Calculations on beta-Cu2V2O7 [C2/c] with MACE-MPA-0 (machine-learned potential) (remark: not the ground state) yield a bulk modulus K of 36 GPa. Experiment gives it a bulk modulus of 53.9 GPa (single crystal, single-crystal X-ray diffraction in helium).
With PET-MAD-S 1.6 (machine-learned potential), we obtain for ZrPtSi [P63mc] a bulk modulus K of 172 GPa.
With PET-OMAD-S (machine-learned potential), we obtain for ScPt2Si [Cmcm] a bulk modulus K of 180 GPa.
Calculations on hexagonal Ta$_4$AlB$_{10}$ [P6/mmm] with PBEsol yield a bulk modulus K of 273 GPa.
Calculations on tetragonal Na$_2$AgCl$_3$ [I4/mmm] with PBEsol yield a bulk modulus K of 35 GPa.
Calculations on trigonal NbMo$_3$N$_4$ [P3m1] with PBEsol yield a bulk modulus K of 368 GPa.
Calculations on monoclinic SrAgCrTe$_3$ [P2$_1$/m] with PBEsol yield a bulk modulus K of 42 GPa.
Calculations on monoclinic CaMg$_5$Se$_6$ [C2/m] with PBEsol yield a bulk modulus K of 62 GPa.
Calculations on TaNbWMo3 [P21/m] with SevenNet-l3i5 (machine-learned potential) yield a bulk modulus K of 231 GPa.
With PET-OMat-S (machine-learned potential), we obtain for TaV2Rh3Ni6 [C2/m] a bulk modulus K of 219 GPa.
Calculations on tetragonal AuCu$_4$ [I4/m] with PET-OMat-S (machine-learned potential) yield a bulk modulus K of 140 GPa.
With MACE-MPA-0 (machine-learned potential), we obtain for hexagonal HfAuAl [P$\bar{6}$2m] a bulk modulus K of 152 GPa.
With PET-MAD-S 1.6 (machine-learned potential), we obtain for tetragonal Pd$_7$AlGe$_2$ [I4/mmm] a bulk modulus K of 152 GPa.
With PET-OMat-S (machine-learned potential), we obtain for tetragonal SrIrPdGa$_2$ [P4/nmm] a bulk modulus K of 93 GPa.
With SevenNet-l3i5 (machine-learned potential), we obtain for monoclinic SnPb$_3$GeSi [Cm] a bulk modulus K of 36 GPa.
With r2SCAN, we obtain for orthorhombic MgHgSe$_2$ [Pmn2$_1$] a bulk modulus K of 49 GPa.